DFT results

* hexagonal sodium molybdenum selenide (NaMo3Se3) (P6_3/m): r2SCAN+rVV10 density 6.28 g/cm³, energy above competing phases -29 meV/atom, cohesive energy 4.63 eV/atom
* monoclinic ordered GeTe0.5Se0.5 (100) (C2/m): r2SCAN+rVV10 surface energy 0.1 J/m2
* Sc23CmTe12S24 (Pmm2): r2SCAN+rVV10 shear modulus 33 GPa, Young's modulus 83 GPa
* tetragonal InTaO4 (indium orthotantalate) (P4/m): DFT-r2SCAN volume 16 Å³/atom; vs experimental value: InTaO4 (P2/c): volume 11.98 Å³/atom (diffraction)
* rhombohedral HfN2 (hafnium dinitride) (R-3m), ISPIN = 1: DFT-r2SCAN formation energy -0.9 eV/atom
* Pd6AlSnSi (P-6): DFT-PBEsol formation energy -0.7 eV/atom
* double perovskite Ba2MgUO6, element: O: DFT-r2SCAN energy of a vacancy of O in a face 3.08 eV
* YMn2NbO6 (R3): DFT-HSE06 calculated least direct gap 3.63 eV, calculated band gap with spin-orbit coupling 3.60 eV
* rhombohedral copper titanium oxide (Cu4Ti3O8) (R-3m): the study of doping limits (r2SCAN, against HSE06's band edges) n-type doping limit below the conduction-band bottom 1.19 eV
* monoclinic Cu2Al2TeS3 (C2): DFT-r2SCAN formation energy -0.8 eV/atom
* orthorhombic calcium platinum germanide (Ca5Pt2Ge2) (Cmce): DFT-r2SCAN net magnetic moment 0.0 μB/atom
* ScRhZrRuTe2 (R3m): DFT-PBEsol net magnetic moment 0.0 μB/atom
* monoclinic CsGd2AlTa2O10 (P2_1/c): r2SCAN+rVV10 mean surface energy of the equilibrium shape 0.81 J/m², share of the equilibrium shape on its main form of face 63 %, flatness of the equilibrium shape 3.03, elongation of the equilibrium shape 1.03, sphericity of the equilibrium shape 0.72, formation energy of a 5 nm particle -3.259 eV per atom
* orthorhombic titanium iron phosphide (TiFeP) (Pnma): DFT-r2SCAN density 5.93 g/cm³, energy above competing phases 16 meV/atom, cohesive energy 5.23 eV/atom, states at Fermi level 0.58 per eV per atom
* orthorhombic SrHfO3 (strontium hafnium oxide) (Pnma), (010)-oriented surface: DFT-r2SCAN surface energy 1.3 J/m2
* CuMg2InTe4 (I-42m): DFT-r2SCAN formation energy -0.7 eV/atom
* Au4Ti3O8 (R-3m): DFT-r2SCAN volume 13 Å³/atom
* Ga2GeS (I-42d): DFT-r2SCAN density 4.59 g/cm³, energy above competing phases 11 meV/atom, cohesive energy 3.51 eV/atom
* cubic NiSn2 intermetallic (Fm-3m), (111)-oriented surface: the study of adsorption in HSE06 (starting from r2SCAN's structures) adsorption energy of H by HSE06 -0.01 eV, adsorption energy of CO by HSE06 -0.71 eV, adsorption energy of H less that of CO by HSE06 0.70 eV
* tetragonal sodium tantalum niobium carbide (Na2Ta7Nb2C9) (I4/mmm): DFT-r2SCAN net magnetic moment 0.0 μB/atom
* monoclinic copper zinc titanium nitride (CuZnTi4N3) (Cm): OFR2 net magnetic moment 0.0 μB/atom
* Ba5Pt2In (I4/mcm): DFT-r2SCAN largest atomic moment 0.03 μB, magnetisation 0.01 T, size of the spin polarisation at Fermi level 4 %
* Pb3SnO6 (R3): G0W0@r2SCAN (with r2SCAN's spin-orbit coupling added) calculated least direct gap by G0W0 with spin-orbit coupling 2.50 eV, calculated excess of the least direct gap over the band gap by G0W0 with spin-orbit coupling 0.68 eV
* orthorhombic TiAg2Al2 intermetallic (Cmmm), (010)-oriented surface, slab: large: DFT-r2SCAN adsorption energy of F by r2SCAN -0.41 eV
* orthorhombic Ta2W2C3N (Cmm2): DFT-r2SCAN shear modulus 241 GPa, Young's modulus 593 GPa
* trigonal YThBeAl2Si3 (01-12) (P3m1): DFT (LDA) surface energy 1.3 J/m2
* Ta3V2BeSi3 (P63/mcm): DFT-r2SCAN shear modulus 138 GPa, Young's modulus 341 GPa
* tetragonal magnesium gallium aluminum oxide (MgGaAlO4) (P4_122), neutral O vacancy defect (VO), under oxygen-rich conditions: DFT-r2SCAN formation energy 5.8 eV
* K8FeSb7S16 (P-1): DFT-HSE06 calculated band gap with spin-orbit coupling 1.96 eV
* rhombohedral Zr15MoO6N18 (R3): DFT-r2SCAN shear modulus 97 GPa, Young's modulus 251 GPa
* tetragonal Cs2MgI2Cl2 (I4/mmm): DFT-r2SCAN density 3.89 g/cm³, energy above competing phases 27 meV/atom, cohesive energy 3.09 eV/atom
* tetragonal potassium zinc hydride (K3ZnH5) (I4/mcm): an optimally tuned hybrid (PBE-based) tuned share of exact exchange at short range 47.9 %, spread of the Wannier function that it's tuned on 1.72 Å²